First-principles data

PBEsol gives Ta2Ti3Si [P63/mmc] a volume of 15.9 Å³/atom.

LDA predicts that cubic SrRuO₃ (SRO) [Pm3̄m] (at the lattice parameters of SrHfO₃) has a net magnetic moment of 0.33 μB/atom. In the lab, unstrained SrRuO3 (perovskite) shows a saturation moment per atom of 0.32 μB (approximate, ground state).

PBE gives SrHfO3 [Cmcm] (+1% uniaxial strain along [100]) a longest distance from O to its first shell of neighbours of 2.108 Å and a mean transverse strain of -0.182 %.

LDA gives rhombohedral ordered Ta₀.₅Nb₀.₅Co₂ [R3̄m] ((0001)-plane biaxial strain: +4.5%) a density of states within about 0.4 eV of the Fermi level of 1.583 states/eV per atom, a spin polarisation near the Fermi level of -9.74 % and a largest spin moment on one atom of 0.584 μB.

PET-OMat-S (machine-learned potential) predicts that Pt2GeSi [Pmc21] (-4.5% uniaxial strain along [010]) has a volume of 15.9 Å³/atom.

PET-OMAD-S (machine-learned potential) gives rhombohedral Ti₃Nb₂CN₄ [R3m] a volume of 9.9 Å³/atom.

PBE gives orthorhombic bismuth metasilicate [Cmc2₁] (under +3.6% shear between [001] and [100]) an energy relative to the unstrained cell of 2.395 meV/atom and a shear stress of 1.428 GPa.

r2SCAN+D3(BJ) predicts that trigonal ordered In₀.₂₅Ga₀.₇₅Se [P3m1] has a lowest optical phonon at the zone centre (negative if imaginary) of 18.37 cm⁻¹.

r2SCAN+rVV10 gives tetragonal ordered PbS₀.₅Se₀.₅ [P4/nmm] a volume of 27.6 Å³/atom.

PBE+D3(BJ) gives InGaS2 [P-6m2] an elastic constant C13 of 11.33 GPa, an elastic constant C33 of 39.05 GPa and an elastic constant C44 of 8.99 GPa.

PBEsol gives AgCo [R-3m] a density of states within about 0.2 eV of the Fermi level of 1.133 states/eV per atom, a mean Fermi velocity of 3.242 10⁵ m/s, a spin polarisation near the Fermi level of -73.98 % and a largest spin moment on one atom of 1.759 μB.

HSE06+D3(BJ) predicts that β-quartz silicon dioxide (-2.4% biaxial strain in (0001), no Poisson relaxation) has a computed smallest direct gap of 7.760 eV. In the lab, unstrained SiO2 (P42/mnm) shows an optical gap of 8.75 eV (single crystal, 290 K, optical absorption threshold).